Calculated properties

- wurtzite indium mononitride in P6_3mc, no. 186, (0001) plane strained biaxially by +3%: DFT (PBEsol) strain normal to the (0001) plane -2.507 %
- MnO (manganous oxide) in I-4m2, no. 119, (001) plane strained biaxially by +1.5%: rigid-ion Morse (force field) (remark: doubtful: it relaxed to a cell whose proportions differ from the given one's by over 8%) mean in-plane stress, positive in tension -0.800 GPa
- rutile tin(IV) oxide, (110) plane strained biaxially by +1.2%: DFT (PBE) lattice constant a 4.851 Å, lattice constant c 3.281 Å, density 6.483 g/cm³, mean distance to the nearest neighbour 2.101 Å, shortest distance from O to its first shell of neighbours 2.091 Å, longest distance from O to its first shell of neighbours 2.123 Å [observed: unstrained SnO2 (cassiterite (rutile type), P42/mnm): density 6.8 g/cm³; unstrained SnO2 (rutile, P42/mnm): a = 4.737, c = 3.186 Å (low temperature)]
- Fe7Co6Ni in P2/m: r2SCAN meta-GGA calculated band gap 0.00 eV
- rhodium boride (Rh5B4) in P6_3/mmc, no. 194, (10-10) plane strained biaxially by +2.4%: DFT (PBEsol) volume 10.8 Å³/atom [observed: unstrained Rh5B4 (P63/mmc): volume 10.72 Å³/atom (diffraction)]
- CdZnSe2 in P-4m2: HSE06 hybrid DFT calculated smallest direct gap 1.705 eV [observed: CdZnSe2 (alloy, F-43m): band gap 2.1 eV (experimental value quoted from Adachi's 2009 compilation)]
- scandium cobalt oxide (ScCoO3) in Pnma, no. 62, under 3 GPa pressure: PW91 calculated band gap 0.58 eV
- orthorhombic SrSnO3 in Pnma: DFT (PBE) electron effective mass 0.40 m_e
- WC-type vanadium(III) nitride, +3% uniaxial strain parallel to [1-100]: DFT (PBEsol) volume 8.5 Å³/atom [observed: unstrained VN (Fm-3m): volume 8.79 Å³/atom (diffraction)]
- TaHf2WO8 in Cmm2: DFT (PBEsol) density of states within about 0.4 eV of the Fermi level 0.523 states/eV per atom
- TiNbCu4 intermetallic in F-43m, no. 216, +3% equibiaxial strain in (001), other strain components zero: PW91 density of states within about 0.2 eV of the Fermi level 1.705 states/eV per atom
- Th2AsN2 in I4/mmm, no. 139, under 2 GPa pressure: r2SCAN meta-GGA volume 20.5 Å³/atom
- ordered Sn0.4Si0.1Ge0.5 in Imm2, no. 44, +3% uniaxial strain parallel to [010]: GFN1-xTB (tight binding) volume 27.3 Å³/atom
- ordered InAs0.5Sb0.5 in P-4m2, no. 115: PET-OMAD-S+D3(BJ) (machine-learned potential) shear modulus (Hill average) 22.38 GPa, Young's modulus (Hill average) 58.79 GPa, elastic constant C11 89.06 GPa, elastic constant C12 26.83 GPa, elastic constant C13 42.63 GPa, elastic constant C33 70.55 GPa
- PtNi5 intermetallic in Cmmm, no. 65, +2% uniaxial strain parallel to [001]: BLYP density of states within about 0.2 eV of the Fermi level 1.627 states/eV per atom, spin polarisation near the Fermi level -76.97 %, largest spin moment on one atom 0.680 μB
- Cd4Te3Se in P-43m, on the lattice of Hg4Te3Se: DFT (PBEsol) hole mass (harmonic mean over directions) 0.119 m_e